Simulation summary

Within non-SCC DFTB (tight binding), SiO2 (#56) (under biaxial strain of -0.8% in the (100) plane) is found to have a mean atomic volume of 13 A^3/atom. As measured, unstrained SiO2 (P3121) has a volume of 12.58 Å³/atom (diffraction).
Within HSE06, PbMgSeTe (R3m) is found to have a computed min. direct gap of 1.486 eV.
B1 SnC was studied in PBE, where its computed bandgap equals 0.0 eV.
Within PET-MAD-S 1.6 (machine-learned potential), MgScTe2I (#119) is found to have a lowest zone-center optical phonon frequency (negative if imaginary) of -78.78 cm^-1.
Within PBEsol, Ta3W2Pt5 (#123) is found to have a density of states within about 0.2 eV of the Fermi energy of 0.693 states/eV per atom.
Within EAM (force field), Fe7Ni (#229) is found to have a mean atomic volume of 11 A^3/atom.
LiIn3O2 (#166) was studied in PBEsol, where its lowest zone-center optical phonon frequency (negative if imaginary) equals -70.70 cm^-1.
WMo3Te8 (P-6m2) was studied in rVV10, where its mean atomic volume equals 27 A^3/atom.
Within PBE, GaAl2As3 (#44) (remark: doubtful) is found to have an electron band mass of 0.09 m0.
NiGe (P63/mmc) was studied in PET-OMat-S (machine-learned potential), where its Voigt–Reuss–Hill shear modulus equals 28.36 GPa, its E_Hill equals 79.63 GPa, its relative energy E_rel (reference: Pnma structure) equals 22.96 meV atom⁻¹, its Voigt-Reuss-Hill Poisson ratio ν_VRH equals 0.404, its aggregate compressional wave velocity VP equals 4.774 km s⁻¹ and its isotropic aggregate VS equals 1.918 km s⁻¹.
Within PBEsol, HfNb2TiC4 (C2/m) is found to have a mean atomic volume of 11 A^3/atom.
Within PBE, SnCSi2O8 (#5) (under biaxial strain of -0.75% in the (001) plane) is found to have an electron band mass of 0.67 m0.
Within revPBE, SnSi3 (P-4m2) (+0.75% uniaxial strain along [110]) is found to have a strain energy of 0.382 meV atom⁻¹ and a uniaxial tensile stress (negative in compression) of 0.678 GPa.
Within CHGNet 0.3.0 (machine-learned potential), NiRu (#123) (remark: without LO-TO splitting) is found to have an ω_max(Γ) of 181 cm^-1.
Within r²SCAN+D3(BJ), WHfS4 (#164) is found to have a density of states within about 0.4 eV of the Fermi energy of 0.105 states/eV per atom.
Within PBEsol+D3, Cd7HgTe8 (Cm) is found to have an electron band mass of 0.05 m0.
Within PBE, Heusler MnCo2Si (Fm-3m) is found to have a density of states within about 0.2 eV of the Fermi energy of 0.300 states/eV per atom, a mean Fermi speed of 5.213 10⁵ m/s, a spin polarization P close to the Fermi level of 99.69 % and a largest atomic spin magnetic moment of 2.890 μ_B. As measured, it has an ordered moment of 3.57 μB (Heusler, for Mn).
Within r2SCAN, HfZr2S6 (#164) ([1-100]–[11-20] shear strain: +0.75%) is found to have a computed bandgap of 1.2 eV.
Within r²SCAN+rVV10, LiCuO2 (#12) (at p = 10 GPa) is found to have a computed min. direct gap of 1.031 eV.
Sn2Si3C5 (#160) was studied in MACE-MPA-0 (machine-learned potential) (remark: without LO-TO splitting), where its ω_max(Γ) equals 784 cm^-1.
Within PBEsol, ZrTaSi2 (#11) (uniaxial ε_[001] = -2.4%, ε⊥ = 0) is found to have a density of states within about 0.2 eV of the Fermi energy of 0.447 states/eV per atom, a strain energy of 8.314 meV atom⁻¹ and a uniaxial tensile stress (negative in compression) of -7.045 GPa.
Within Tersoff (force field), Ge7Si (#25) (remark: without LO-TO splitting) is found to have an ω_max(Γ) of 424 cm^-1.
ScAlO3 (#161) (-1.2% [0001] uniaxial strain) was studied in PBEsol, where its computed bandgap equals 4.6 eV.
Within LDA, Ag3Cu3Sn2 (#25) is found to have a lattice constant a of 4.469 angstrom, a b of 5.714 angstrom, a cell length c of 4.891 angstrom, a crystal density of 9.994 g cm⁻³, an average distance from each atom to its closest neighbor of 2.702 angstrom and a distance from copper to the closest atom in its first coordination shell of 2.660 angstrom.